First-principles data

With r2SCAN meta-GGA, we obtain for ordered Sn0.5Ge0.5Se0.75Te0.25 (P4/mmm) (at 0.5 GPa) a calculated energy gap of 0.0 eV. As measured, HfSiO4 (zircon type (hafnon), I41/amd) has a density of 6.95 g/cm³ (synthetic). Calculations on HfSiO4 (P21) with DFT (PBEsol) yield a calculated density of 3.597 g/cc, a mean NN distance of 1.723 Å, a cell parameter a of 7.924 Å, a cell parameter along the b axis of 7.956 Å, a lattice constant c of 7.926 Å and a β (conventional cell) of 90.40 degrees. Calculations on FeGeSi (Ima2) (ferromagnetically ordered) with DFT (PBE) yield a density of states within about 0.4 eV of the Fermi energy of 0.491 states/eV per atom, a spin polarisation in the vicinity of the Fermi level of -29.75 % and a max. atomic spin moment ms of 1.067 Bohr magnetons. Calculations on CdMnSe2 (R-3m) (+2.4% (0001) biaxial strain) with DFT-LDA yield a density of states within about 0.4 eV of the Fermi energy of 0.161 states/eV per atom, a max. atomic spin moment ms of 4.566 Bohr magnetons, an elastic strain energy of 7.641 meV per atom and a half-trace of the in-plane stress tensor (compression negative) of 2.595 GPa. With PET-OMat-S (machine-learned potential), we obtain for Rh3PtNi2Al6 (P4mm) (remark: without LO-TO splitting) a highest optical phonon frequency at Γ of 382 cm^-1. Calculations on WReS4 (P-6m2) (at 3 GPa) with rev-vdW-DF2 yield a cell parameter a of 3.132 Å, a lattice constant c of 11.89 Å, a calculated density of 8.193 g/cc, a mean NN distance of 2.405 Å, a shortest W–X distance (X in the first shell) of 2.407 Å and a longest center-to-vertex distance in the W coordination polyhedron of 2.407 Å. With DFT (PBE), we obtain for ordered Cd0.5Zn0.5S (Ima2) (-4.5% biaxial strain in (100), no Poisson relaxation) a hole conductivity effective mass (directional harmonic mean) of 0.397 mₑ, an elastic strain energy of 46.62 meV per atom and a half-trace of the in-plane stress tensor (compression negative) of -7.515 GPa. Experiment gives unstrained Ca2NH (Fd-3m) a volume of 16.28 Å³/atom (293 K, diffraction). Calculations on Ca2NH (P-3m1) (-3% uniaxial deformation along [0001]) with DFT (PBEsol) yield an average volume per atom of 15 Å³/atom. With DFT (PBE), we obtain for MgCdZnO3 (P3m1) (+4.5% uniaxial strain along [0001], other dimensions held) a minimum optical phonon frequency ω_min at the Γ point (imaginary modes negative) of 65.40 cm^-1. Calculations on ordered Na0.5Li0.5NbO3 (R3) (+3.6% (0001) biaxial strain) with DFT (PBEsol) (remark: doubtful) yield a hole conductivity effective mass (directional harmonic mean) of 2.940 mₑ. Calculations on WTiO4 (C2/m) with WC (remark: doubtful: it includes the strain energy of another functional's geometry) yield a ΔEf of -2.5 eV per atom. With HSE06 hybrid DFT, we obtain for TiZr2Se6 (R-3) (remark: doubtful: the step to a band edge, which was taken from another method's bands, may not hold here) a calculated lowest direct bandgap of 1.295 eV.